Calculated properties

We ran DFT (PBE) on cubic Tb3InN (Pm-3m) and found that its E_form is -0.98 eV/atom.
When monoclinic KPt(PO4)2 (C2/m) is calculated with DFT (r2SCAN), the E_form is -1.79 eV/atom.
We ran r²SCAN+rVV10 on hexagonal Cs3KHgSe3 (P-62c) and found that its E_form is -1.10 eV/atom.
We ran DFT (r2SCAN) on TiSn(BO3)2 (R-3) and found that its E_form is -2.50 eV/atom.
We ran r²SCAN+rVV10 on Bi3NF6 (Pbcm) and found that its E_form is -2.04 eV/atom.
When orthorhombic LaScS3 (Pnma) is calculated with r²SCANh, the E_form is -2.42 eV/atom.
In the lab, AlPO4 (phase not stated) shows a formation enthalpy of -1733.8 kJ/mol (single crystal, 298 K). We ran DFT (PBE) on monoclinic AlPO4 (Cm) and found that its E_form is -2.59 eV/atom.
When orthorhombic CrVO4 (Cmm2) is calculated with r²SCAN+U, the E_form is -2.33 eV/atom.
When tetragonal HfNi12Ga3 (P4/mmm) is calculated with DFT (r2SCAN), the E_form is -0.33 eV/atom.
When trigonal Li8Co2O7 (P-31m) (no spin) is calculated with DFT (r2SCAN), the E_form is -1.67 eV/atom.
When rhombohedral Mn3(BO3)2 (R32) is calculated with r²SCAN+U, the E_form is -2.30 eV/atom.
When orthorhombic TlVCl3 (Pnma) is calculated with r²SCAN+U, the E_form is -1.46 eV/atom.
We ran r²SCAN+U on tetragonal AlMoO(PO4)2 (I4cm) and found that its E_form is -2.59 eV/atom.
When tetragonal ordered K0.5Na0.5TaO3 (I4/mmm) is calculated with DFT (r2SCAN), the E_form is -2.90 eV/atom.
We ran DFT (r2SCAN) on SrNiF6 (R-3m) and found that its E_form is -2.74 eV/atom.
We ran DFT (PBE) on tetragonal Lu2WO6 (P4_2/mnm) and found that its E_form is -2.94 eV/atom.
When orthorhombic Na2LiAuO2 (Fmmm) is calculated with DFT (r2SCAN), the E_form is -1.29 eV/atom.
In experiments on Li2CO3 (C2/c), the formation enthalpy is -1200 kJ/mol (thermochemical compilation). When zabuyelite (Li2CO3) is calculated with r²SCAN+rVV10, the E_form is -2.05 eV/atom.
We ran hybrid DFT (HSE06) on tetragonal Na6ZrO5 (I4mm) and found that its E_form is -1.92 eV/atom.
In the lab, MgF2 (P42/mnm) shows a formation enthalpy of -1100 kJ/mol. When tetragonal MgF2 (P4_2/m) is calculated with DFT (PBE), the E_form is -3.45 eV/atom.
When KCoF3 (P4/mmm) is calculated with DFT (PBE), the E_form is -2.17 eV/atom.
When Li3MnGaO4 (P-42c) is calculated with DFT (r2SCAN), the E_form is -2.01 eV/atom.
When GdIr2Be2 (I4/mmm) is calculated with DFT (r2SCAN), the E_form is -0.71 eV/atom.
We ran r²SCAN+rVV10 on tetragonal Li6Si2O7 (P-42_1m) and found that its E_form is -2.64 eV/atom.